DFT results

When Ba1 O6 Sr1 Zr2 (No. 123) (+3.6% biaxial strain in the (001) plane, other dimensions held) is calculated with r2SCAN meta-GGA, the energy relative to the unstrained cell is 42.15 meV/atom and the mean in-plane stress, positive in tension is 12.04 GPa.
When Ag1 Co1 Fe1 Pb1 (No. 216) is calculated with DFT (PBEsol), the magnetic moment is 1.08 μB/atom.
When Ge1 O4 Ti1 (No. 30) is calculated with HSE03, the calculated band gap is 3.89 eV.
When Al3 In1 N4 (No. 156) is calculated with PET-OMat-S+D3(BJ) (machine-learned potential), the formation energy is -1.09 eV/atom.
When Mo1 W1 (No. 146) (-2.4% biaxial strain in the (10-10) plane) is calculated with DFT (PBEsol), the volume is 15.4 Å³/atom.
As measured, CuO (tenorite, C2/c) has a density of 6.4 g/cm³. We ran r2SCAN meta-GGA on CuO (P42/mnm) and found that its density is 5.639 g/cm³, its mean distance to the nearest neighbour is 1.901 Å, its lattice constant a is 5.589 Å, its lattice constant c is 2.999 Å and its mean distance from the Cu site to its 4 nearest neighbours is 1.935 Å.
When wurtzite SiGe is calculated with MS2, the bulk modulus is 88 GPa.
When C2 Cu1 Fe1 O6 (No. 148) is calculated with PBEsol+U, the largest spin moment on one atom is 4.125 μB.
We ran PET-OMAD-S (machine-learned potential) on Hg6 S3 Se2 Te1 (No. 8) and found that its formation energy is -0.17 eV/atom.
Experiment gives unstrained Bi2Se3 (rhombohedral, R-3m) a band gap of 0.3 eV (single crystal). When bismuth triselenide (No. 62) (-4.5% biaxial strain in the (010) plane) is calculated with PBE+D3(BJ), the calculated smallest direct gap is 0.564 eV.
When Co6 Mo1 W1 (No. 187) (-1% uniaxial strain along [11-20]) is calculated with EAM (force field), the volume is 12.3 Å³/atom.
In the lab, MgF2 (P42/mnm) shows a volume of 10.88 Å³/atom (diffraction). We ran PET-OMat-S+D3(BJ) (machine-learned potential) on fluorite MgF2 (Fm-3m) and found that its volume is 10.2 Å³/atom.
We ran PET-OMAD-S (machine-learned potential) on Al1 Ga1 N3 Sc1 (No. 156) (+3.6% shear strain between [1-100] and [11-20]) and found that its energy relative to the unstrained cell is 6.361 meV/atom and its shear stress is 5.877 GPa.
When Pb2HfTiO6 (P4mm) is calculated with DFT (PBE) (remark: without LO-TO splitting), the highest zone-center phonon is 747 cm-1.
We ran r2SCAN meta-GGA on As1 In2 P1 (No. 115) and found that its bulk modulus is 63 GPa.
When GaN (P63mc) is measured, the band gap is 3.4 eV (wurtzite, at Γ). We ran PBE0 on gallium(III) nitride and found that its calculated band gap is 3.53 eV.
When Mo8 N5 (No. 65) is calculated with DFT (PBE), the density of states within about 0.4 eV of the Fermi level is 0.490 states/eV per atom.
We ran PW91 on a nanosheet of Al1 Ga2 In3 Se6 (+1.2% biaxial strain in its plane) (remark: doubtful) and found that its electron affinity is 4.29 eV.
When Cd1 Se6 Sn5 (No. 35) is calculated with r2SCAN meta-GGA, the volume is 28.5 Å³/atom.
Experiment gives PdMnSb (F-43m) a volume of 20.16 Å³/atom (diffraction). We ran DFT (PBE) on half-Heusler PdMnSb and found that its volume is 20.0 Å³/atom.
When Mo1 Ru1 Si4 (No. 123) is calculated with SevenNet-0 (machine-learned potential), the formation energy is -0.43 eV/atom.
When WMoIrPt (Pmm2) (+2% uniaxial strain along [001]) is calculated with SCAN, the volume is 14.7 Å³/atom.
When Al1 Ga1 O3 (No. 161) (-0.5% uniaxial strain along [0001]) is calculated with DFT-LDA, the hole mass (harmonic mean over directions) is 1.497 m_e, the energy relative to the unstrained cell is 0.288 meV/atom and the uniaxial stress, positive in tension is -1.789 GPa.
When Mg1 S2 Zn1 (No. 156) is calculated with PET-MAD-S 1.6 (machine-learned potential), the lowest optical phonon at the zone centre (negative if imaginary) is 79.00 cm⁻¹.